First-principles data

RhTi4Al5 (P4/mmm) by HISS => near-Fermi-level density of states (DOS, window half-width ≈ 0.2 eV) 0.492 states/eV per atom, isotropic shear modulus μ (Hill approximation) 92.78 GPa, VRH-averaged elastic modulus E 226.9 GPa, elastic constant C11 277.5 GPa, elastic constant C12 54.06 GPa, elastic constant C13 94.03 GPa
SrMnAl3 (Pm-3m) by r2SCAN => calculated energy gap 0.00 eV
Au3Al (I4/mmm) by vdW-DF => E_form -0.17 eV atom⁻¹
C3H9ClSi (P21/m) by r2SCAN+D3(BJ)-ATM (remark: doubtful) => hole effective mass (harmonic mean over directions) 2.082 m_0
PbNiBiF (P4/nmm), uniaxial strain ∥ [001]: +0.75% by PBEsol => average transverse strain -0.351 %
CsZnIrCl6 (P312) by PBEsol => static dielectric constant 6.0
Cu2InGaO4 (R-3m) by PBEsol => E_form -1.22 eV atom⁻¹
WPtS2Se2 (Pm) by HSE06+D3(BJ) => calculated energy gap 0.00 eV
Ru2Co3Si10 (R-3m), pressure: 2.5 GPa by r2SCAN => volume change -1.249 %
germanium ditelluride (I4/mcm) by HSE06 => cell volume per atom 27.7 Å³/atom
Si3H12AlN (R3m) by rVV10 => electron effective mass 1.12 m_0
Ti3Ag3Au (Cmmm), -1.6% biaxial strain in the (010) plane by PET-OMat-S (machine-learned potential) => cell volume per atom 16.9 Å³/atom
Al4Si2SeS (I-42m) by HSE06 => D_calc 2.535 g/cm³, average distance from each atom to its closest neighbor 2.423 Å
Pb2ZrO2Se2 (I4/mmm) by r2SCAN => electron effective mass 0.30 m_0
Rb5AuO2Se (P4/mmm) by PBEsol (remark: doubtful) => hole effective mass (harmonic mean over directions) 1.958 m_0
C18H10Cl2N2 (P21/c) by r2SCAN+D3(BJ) => E_form -0.08 eV atom⁻¹
TlInS (C2/m) by PET-MAD-S 1.6 (machine-learned potential) => lowest optical-branch frequency at the BZ center (negative for an imaginary mode) 29.94 cm^-1
ZnGaAlS4 (I-4) by PBEsol (remark: without LO-TO splitting) => highest-frequency Γ mode without LO–TO splitting 446 cm^-1
Co3Ni3Cu2 (Pmn21), shear strain of +1.5% between the [010] and [100] directions by PBEsol => average distance from each atom to its closest neighbor 2.428 Å, shortest Ni–neighbor distance in the first coordination shell 2.420 Å, longest center-to-vertex distance in the Ni coordination polyhedron 2.501 Å
Ni2Al3 (P63/mmc), pressure: 6 GPa by r2SCAN => unit-cell edge length a 3.858 Å, cell length c 10.78 Å, D_calc 4.740 g/cm³, average distance from each atom to its closest neighbor 2.351 Å, average nearest-neighbor distance at the 8-coordinate Ni site 2.400 Å; vs observed: Ni2Al3 (P-3m1) at ambient pressure: density = 4.787 g/cm³ (X-ray)
Cd3Hg2Zn3S8 (P3m1), -1.5% uniaxial strain along [0001] by r2SCAN => average transverse strain 0.510 %
Pd6AuCu2Sn3 (Pmmm), -2.25% biaxial strain in the (010) plane, other dimensions held by SevenNet-0 (machine-learned potential) => lowest optical-branch frequency at the BZ center (negative for an imaginary mode) 30.60 cm^-1
KHCl2 (R-3m), in the KHBr2 lattice by HISS => bulk modulus 4 GPa
YTi2Co2 (I4/mmm) by MACE-MPA-0 (machine-learned potential) => isotropic shear modulus μ (Hill approximation) 47.99 GPa, VRH-averaged elastic modulus E 127.1 GPa, elastic constant C11 176.1 GPa, elastic constant C12 101.7 GPa, elastic constant C13 92.99 GPa, elastic constant C33 161.3 GPa
Ba2LaBiO6 (R-3) by TM => electron effective mass 0.53 m_0
CsBrF2 (P63/mmc), in the CsIF2 lattice by BLYP => bulk modulus 9 GPa
calcite-type aluminum orthoborate by HSE06 => cell volume per atom 7.9 Å³/atom; vs observed: volume = 7.91 Å³/atom (diffraction)
RbKH2S2O6 (P1) by HSE06 => longest center-to-vertex distance in the S coordination polyhedron 1.622 Å
TiTaNiSi5 (P4/mmm) by PBEsol => lowest optical-branch frequency at the BZ center (negative for an imaginary mode) -147.9 cm^-1
ScGaInYN4 (Pm) by r2SCAN => average nearest-neighbor distance at the 4-coordinate Y site 2.226 Å
FeCo2Ni9 (P4/mmm), pressure: 4 GPa by HSE06 (remark: doubtful: the cells may be in different spin or electronic states, so their differences needn't come from the stated change) => near-Fermi-level density of states (DOS, window half-width ≈ 0.4 eV) 0.274 states/eV per atom, DOS spin polarization near EF -20.36 %, largest atomic spin magnetic moment 3.430 Bohr magnetons
C7H9NO2S (P1) by r2SCAN+D3(BJ) => longest center-to-vertex distance in the N coordination polyhedron 1.019 Å